Simulation summary

crystal & symmetry & case & functional & remark & result & experiment \\
\hline
KDy$_2$NiO$_5$ & Pnma & double counting: following, kelvin: 600 & PBEsol+DMFT at 600 K, paramagnetic & 4f levels left out; 4f moments left out & gap of the paramagnet by DMFT 0.5 eV; paramagnet's largest lasting local moment along one axis by DMFT 1.0 μB; largest instantaneous local moment along one axis by DMFT 1.34 μB & - \\
Pb$_2$ZnF$_6$ & Aea2 & - & DFT-HSE06 & - & calculated least direct gap 6.09 eV & - \\
SrAc$_2$O$_4$ & R3m & - & DFT-r2SCAN & - & density 7.75 g/cm³; energy above competing phases 101 meV/atom; cohesive energy 6.21 eV/atom & - \\
LiAc2TaO6 & P21/m & - & DFT-r2SCAN & - & calculated band gap 3.63 eV & - \\
Au$_2$ThCl$_6$ & Ibam & - & r2SCAN+rVV10 & - & volume 27.9 Å³ per atom & - \\
Sr$_3$RuN$_3$ & P6$_3$/m & - & DFT-r2SCAN & - & energy of formation -0.72 eV per atom & - \\
MnOF & Pnma & - & DFT-PBE & - & calculated band gap 0.72 eV & - \\
Mg2SiO4 & Fd-3m & - & DFT-HSE06 & - & calculated least direct gap 7.00 eV & Mg2SiO4 (forsterite, Pnma): band gap = 7.8 eV \\
Na$_3$NiCoMnO$_6$ & Cm & - & r2SCAN+U & - & net moment 0.00 μB per atom & - \\
LiYS$_2$ & P4/mmm & - & DFT-HSE06 & - & energy of formation -1.97 eV per atom & - \\
Mg$_2$VO$_3$ & C2/m & - & DFT-r2SCAN & - & energy of formation -2.71 eV per atom & - \\
RbTaF6 & R-3 & - & G0W0 from r2SCAN & - & least direct gap by G0W0 from r2SCAN 11.13 eV; excess of the least direct gap over the band gap by G0W0 from r2SCAN 0.02 eV & - \\
Ag$_2$SiP$_2$ & I$\bar{4}$2d & - & DFT-HSE06 & - & net moment 0.00 μB per atom & - \\
V$_2$MoSnH & Ama2 & - & DFT-r2SCAN & - & net moment 0.00 μB per atom & - \\
Co3Pt & I4/mmm & - & DFT-r2SCAN & - & largest atomic moment 2.12 μB; magnetisation 1.50 T; size of the spin polarisation at Fermi level 70 %; lead of parallel spins over the best other order 155.8 meV per magnetic atom & Co3Pt (phase not stated): saturation magnetisation = 1.382 T (chemically ordered) \\
antifluorite potassium oxide & - & - & DFT-HSE06 & - & volume 21.8 Å³ per atom & volume = 22.22 Å³/atom (diffraction) \\